First-principles data

Calculations on a sheet of Sb2STe2 (+2.25% biaxial strain in its plane) with GGA-PBEsol (remark: without LO-TO splitting) yield a top optical phonon of 213 cm⁻¹.
Calculations on trigonal CuNiPt (P3m1) with MACE-MPA-0 (machine-learned potential) (remark: without LO-TO splitting) yield a top optical phonon of 241 cm⁻¹.
Experiment gives Ge (P63/mmc) a highest zone-centre phonon of 299 cm⁻¹ (4-layer polytype, powder, Raman). Calculations on hexagonal-diamond Ge (P63/mmc) with Tersoff (force field) (remark: without LO-TO splitting) yield a top optical phonon of 330 cm⁻¹.
With GGA-PBE, we obtain for Sn2STe (P4/mmm) (at 2 GPa) (remark: without LO-TO splitting) a top optical phonon of 111 cm⁻¹.
With PET-OMat-S (machine-learned potential), we obtain for hexagonal palladium silicide (P-62m) (P = 2.5 GPa) (remark: without LO-TO splitting) a top optical phonon of 352 cm⁻¹.
With PET-OMat-S (machine-learned potential), we obtain for Hf2ZrTiO8 (P-42m) (+0.75% biaxial strain in the (001) plane) (remark: without LO-TO splitting) a top optical phonon of 719 cm⁻¹.
With r²SCAN, we obtain for cubic ordered InP<sub>0.25</sub>As<sub>0.75</sub> (P-43m) (remark: without LO-TO splitting) a top optical phonon of 297 cm⁻¹.
Calculations on WC-type tantalum carbide (P-6m2) with GGA-PBEsol (remark: without LO-TO splitting) yield a top optical phonon of 520 cm⁻¹.
With PBE+D3(BJ), we obtain for a two-dimensional structure of BiSbSe<sub>3</sub> (remark: without LO-TO splitting) a top optical phonon of 202 cm⁻¹.
Calculations on a two-dimensional structure of antimony selenide with PET-OMAD-S (machine-learned potential) (remark: without LO-TO splitting) yield a top optical phonon of 211 cm⁻¹.
With GFN1-xTB (tight binding), we obtain for trigonal In<sub>6</sub>P<sub>3</sub>As<sub>2</sub>Sb (P3m1) (remark: without LO-TO splitting) a top optical phonon of 348 cm⁻¹.
Calculations on cubic TiGe (Fm-3m) with PET-MAD-S 1.6 (machine-learned potential) (remark: without LO-TO splitting) yield a top optical phonon of 303 cm⁻¹.
Calculations on cubic ordered Mg<sub>0.75</sub>Cd<sub>0.25</sub> (Pm-3m) (under uniaxial strain of +2.4% in the [001] direction, other dimensions fixed) with CHGNet 0.3.0 (machine-learned potential) (remark: without LO-TO splitting) yield a top optical phonon of 182 cm⁻¹.
With PET-OMAD-S (machine-learned potential), we obtain for tetragonal SnAl<sub>2</sub> (I4/mmm) (remark: doubtful: it relaxed to a cell whose proportions differ from the given one's by over 8%; without LO-TO splitting) a top optical phonon of 259 cm⁻¹.
In experiments on GeBi2Te4 (R-3m) at ambient pressure, the highest zone-centre phonon is 152 cm⁻¹ (single crystal, 300 K, Raman scattering). With rVV10, we obtain for rhombohedral GeBi<sub>2</sub>Te<sub>4</sub> (R-3m) (P = 2 GPa) (remark: without LO-TO splitting) a top optical phonon of 146 cm⁻¹.
With PET-MAD-S 1.6 (machine-learned potential), we obtain for hexagonal Al<sub>3</sub>Nb<sub>2</sub>Ti<sub>3</sub> (P6<sub>3</sub>/mcm) (remark: without LO-TO splitting) a top optical phonon of 387 cm⁻¹.
With GGA-PBEsol, we obtain for Au3Sb4Sn2 (P-3m1) (remark: without LO-TO splitting) a top optical phonon of 124 cm⁻¹.
Calculations on trigonal ordered Cd<sub>0.25</sub>Zn<sub>0.75</sub>S (P3m1) with MACE-MPA-0 (machine-learned potential) (remark: without LO-TO splitting) yield a top optical phonon of 318 cm⁻¹.
With PET-MAD-S 1.6 (machine-learned potential), we obtain for rock-salt LaAs (Fm-3m) (remark: without LO-TO splitting) a top optical phonon of 135 cm⁻¹.
With PET-OMat-S (machine-learned potential), we obtain for cubic Sr<sub>4</sub>GeBr<sub>4</sub> (P-43m) (remark: without LO-TO splitting) a top optical phonon of 149 cm⁻¹.
Calculations on SbFeNi2O6 (R3) with PET-OMat-S (machine-learned potential) (remark: without LO-TO splitting) yield a top optical phonon of 634 cm⁻¹.
Calculations on rhombohedral Ba<sub>2</sub>OTe (R-3m) ((11-20) plane strained biaxially by +0.75%) with GGA-PBE (remark: without LO-TO splitting) yield a top optical phonon of 212 cm⁻¹.
With PET-OMat-S (machine-learned potential), we obtain for tetragonal PbMnCa (P4/nmm) (remark: not the ground state; without LO-TO splitting) a top optical phonon of 182 cm⁻¹.
With GGA-PBEsol, we obtain for a sheet of WSSe (remark: without LO-TO splitting) a top optical phonon of 419 cm⁻¹.